Task: estimate the HSE06 result for monoclinic Ni3Se4O10Cl2(010) (C2/m, No. 12) (top layer a half-occupied layer of NiCl2, then 3 O, from the bulk band edges).
Answer: electron affinity (EA) 3.09 eV

Q: What does r2SCAN give for a random alloy of Lu1.8Sc0.2Si2O7 (C2/m, No. 12)?
A: The ΔE_f is -3.48 eV per atom.

Task: estimate the r2SCAN result for tetragonal NdMn2Si2(103) (I4/mmm, No. 139) (top layer Mn, then Si).
Answer: tensile surface stress τ averaged over in-plane directions 0.6 N/m

Task: estimate the r2SCAN result for the P_C–F_C complex in 4H-SiC (remark: at or just beyond a band edge in HSE06).
Answer: transition level ε(0/1-) measured from the VBM 2.69 eV

Q: What does r2SCAN give for the (010) surface of CaYCuSe3 (Cmcm) (ending in Ca over 2 Se)?
A: The surface energy γ is 0.51 J/m^2.

Task: estimate the RPA+ on r2SCAN's orbitals result for H_i diffusion in ordered crystalline InGaZnO4 (1+ charge state) (remark: this method missed its lab check).
Answer: migration energy along the [0 1 0] direction 0.46 eV

Task: estimate the r2SCAN result for cubic LiEu4B3N6 (Im-3m, No. 229).
Answer: volume 14.0 A^3/atom
Experiment gives it a volume of 14.62 Å³/atom (diffraction).

Task: estimate the r2SCAN+rVV10 result for the (100) surface of Ge2SbS3 (P21/m) (ending in S over Ge).
Answer: E_vac − E_F 5.22 eV

Q: What does HSE06 give for the Si_B defect in cubic BAs (remark: further charges may be stable)?
A: The transition level ε(1+/0) measured from the VBM is 1.79 eV and the transition level ε(1+/0) measured down from the CBM is 0.04 eV.

Q: What does r2SCAN with HSE06 band edges give for the Ba_Rb defect in monoclinic Rb4ThMo4O16 (C2/c, No. 15) (8f site at (0.23, 0.25, 0.65)) (remark: further charges may be stable)?
A: The ZPL energy for hole capture by the 0 charge state is 3.82 eV, the relaxation energy for hole capture in charge state 0 is 1.16 eV, the average vibrational quantum for hole capture by a center of charge 0 is 84 meV, the lower limit of the Huang-Rhys parameter for hole capture at q = 0 is 13.9, the classical hole capture barrier from the configuration coordinate diagram (initial charge 0) is 1.51 eV and the PL band maximum ħω_max for radiative capture of a VBM hole in charge state 0 is 2.66 eV.

Q: What does r2SCAN with HSE06 band edges give for the V_As defect in monoclinic Cd2Si2AsP3 (C2, No. 5) (growth conditions most conducive to defect formation)?
A: The formation energy (E_F = E_g/2) is 2.34 eV.

Task: estimate the r2SCAN result for orthorhombic Mo2CoB2(001) (Immm, No. 71) (top layer a half-occupied layer of CoB2, then Mo).
Answer: tensile surface stress τ averaged over in-plane directions 3.1 N/m

Task: estimate the r2SCAN result for monoclinic Cu2ZnSiTe3S(010) (Cm, No. 8) (top layer Te, then Cu).
Answer: tensile surface stress τ averaged over in-plane directions 0.3 N/m

Q: What does r2SCAN give for Al and Sc on each other's sites in L12 ScAl3 (Pm-3m) (charge: 0)?
A: The defect formation energy E_form of a closely spaced antisite pair is 3.08 eV.

Q: What does r2SCAN+rVV10 give for monoclinic ZnC4N2S4O8F12(100) (P21/c, No. 14) (top layer F, then F)?
A: The surface energy γ is 0.10 J/m^2.

Q: What does r2SCAN give for tetragonal DyCoGa5(001) (P4/mmm, No. 123) (top layer DyGa, then 2 Ga and, on the other side, top layer 2 Ga, then Co)?
A: The surface energy γ̄ (mean of top and bottom surfaces) is 1.17 J/m^2 and the average isotropic surface stress (positive = tensile) is 1.9 N/m.

Q: What does r2SCAN give for skutterudite Co2Ge3S3(11-20) (top layer a half-occupied layer of S, then Ge2S2, from the bulk band edges)?
A: The E_vac − E_VBM is 4.89 eV.

Q: What does HSE06 give for the H_i defect in triclinic Bi7Ta3O18 (P1, No. 1)?
A: The transition level ε(1+/1-) measured from the VBM is 2.85 eV and the transition level ε(1+/1-) measured down from the CBM is 0.81 eV.

Q: What does r2SCAN+rVV10 with HSE06 band edges give for the V_Th defect in triclinic Rb4Th2(P2Se6)3 (P-1, No. 2) (2i site at (0.19, 0.78, 0.28)) (remark: further charges may be stable)?
A: The transition level ε(0/1-) measured from the VBM is 1.01 eV, the transition level ε(0/1-) measured down from the CBM is 1.32 eV, the transition level ε(1-/2-) measured from the VBM is 1.11 eV and the transition level ε(1-/2-) measured down from the CBM is 1.22 eV.

Q: What does r2SCAN+rVV10 give for the neutral V_Ge defect in orthorhombic GeTe (Pnma, No. 62) (in the germanium-rich limit)?
A: The E_f (unrelaxed) is 0.72 eV and the total moment difference (final − initial) is 0.0 μB.

Task: estimate the r2SCAN+rVV10 with HSE06 band edges result for the Pr_Na defect in antifluorite Na2Se (Fm-3m, No. 225) (growth conditions most conducive to defect formation) (remark: further charges may be stable).
Answer: charge-state +2 formation energy (E_F at the VB maximum) -3.32 eV and charge-state +1 formation energy (E_F at the VB maximum) -1.22 eV

Task: estimate the r2SCAN+rVV10 with HSE06 band edges result for Cs on Cd's site in CsYCdSe3 (Cmcm) (in the growth that favours it most).
Answer: charge-state +3 formation energy (E_F at the VB maximum) 2.29 eV, charge-state +1 formation energy (E_F at the VB maximum) 2.01 eV, charge-state 0 formation energy (E_F at the VB maximum) 2.98 eV and charge-state -1 formation energy (E_F at the VB maximum) 4.01 eV

Q: What does r2SCAN give for the neutral V_Si defect in orthorhombic ZrCoSi (Pnma, No. 62) (in the silicon-rich limit)?
A: The E_f (unrelaxed) is 4.38 eV and the total moment difference (final − initial) is -1.5 μB.

Task: estimate the r2SCAN result for Ge on Ga's site next to O on N's site in wurtzite GaN (P63mc).
Answer: binding energy E_b (energy cost of separating the pair) for Ge_Ga^{•} + O_N^{•} -> (Ge_Ga-O_N)^{••} -0.84 eV